1. PbCdSTe in R3m: DFT-PBEsol volume per atom 31 Å³ per atom
2. BaSi2 in P6/mmm: rSCAN volume per atom 25 Å³ per atom [experiment: volume 26.87 Å³/atom (diffraction)]
3. YSiGe in P6/mmm, 1/1 superlattice: DFT-PBEsol volume per atom 20 Å³ per atom
4. CoNiFeCu in Pmn21, 2 + 2 superlattice: DFT-PBEsol volume per atom 11 Å³ per atom
5. Ba2CuO3 in Immm: DFT (r2SCAN) volume per atom 17 Å³ per atom
6. Ba3STeSe in P2/c, 2/2 superlattice: PET-OMAD-S (machine-learned potential) volume per atom 36 Å³ per atom
7. Hf2V2FeRuNi2 in Pmm2, 2/2 superlattice: DFT (r2SCAN) volume per atom 14 Å³ per atom
8. Zn2Cd2S2SeTe in P-4, 2/2 superlattice: hybrid DFT (HSE06) volume per atom 26 Å³ per atom
9. YLuTa2S8 in P2/m, 2/2 superlattice: HSE06+D3 volume per atom 23 Å³ per atom
10. NbSeS in P3m1, 2 + 2 superlattice: rev-vdW-DF2 volume per atom 21 Å³ per atom
11. CoNiFe2 in Imm2: EAM (force field) volume per atom 11 Å³ per atom
12. In2AlPBi2 in I-4m2: PET-OMAD-S (machine-learned potential) volume per atom 31 Å³ per atom